Calculated properties

Within DFT-PBE, CuSn5O6 [Cm] is found to have a density ρ of 5.539 g/cm3, a mean NN distance of 2.129 angstrom, a lattice parameter a of 11.54 angstrom, a b of 5.446 angstrom, a c of 7.423 angstrom and a β (conventional cell) of 104.5 °.
Within SevenNet-0 (machine-learned potential), rhombohedral La<sub>3</sub>ScO<sub>6</sub> [R-3] is found to have a formation energy from the elements of -3.51 eV atom⁻¹.
Within DFT-PBEsol, trigonal Fe<sub>3</sub>Mn<sub>6</sub>GeSi<sub>2</sub> [P-3m1] (-0.75% biaxial strain in the (0001) plane) is found to have a lattice parameter a of 3.905 angstrom, a c of 9.686 angstrom, a density ρ of 8.127 g/cm3, a mean NN distance of 2.390 angstrom, a shortest bond length from Mn to its first coordination sphere of 2.385 angstrom and a longest Mn–neighbour distance in the first coordination sphere of 2.820 angstrom.
Measurements on Sc2O3 (Ia-3) at ambient pressure find a volume of 11.89 Å³/atom (296 K, diffraction). rhombohedral scandia [R-3c] (at 4 GPa) was studied in PET-MAD-S 1.6 (machine-learned potential), where its cell volume per atom equals 11.4 A^3/atom.
La2V2O9 [C2/m] (at 10 GPa) was studied in DFT-PBEsol, where its cell volume per atom equals 12.2 A^3/atom.
Within DFT-r2SCAN, rhombohedral TiVO<sub>3</sub> [R3c] (+2% biaxial strain in the (10-10) plane) is found to have a c of 14.32 angstrom, a density ρ of 4.652 g/cm3, a mean NN distance of 1.958 angstrom, a shortest bond length from O to its first coordination sphere of 1.930 angstrom, a longest O–neighbour distance in the first coordination sphere of 2.137 angstrom and an ε<sub>zz</sub> (z normal to the (10-10) plane) of -1.960 %.
tetragonal YGaAl<sub>2</sub>N<sub>4</sub> [P-42m] was studied in DFT-PBEsol, where its cell volume per atom equals 12.4 A^3/atom.
Within DFT-PBEsol, trigonal TaNbC<sub>2</sub> [P-3m1] (on the lattice of TaMoC2) is found to have a computed bandgap energy of 0.00 eV.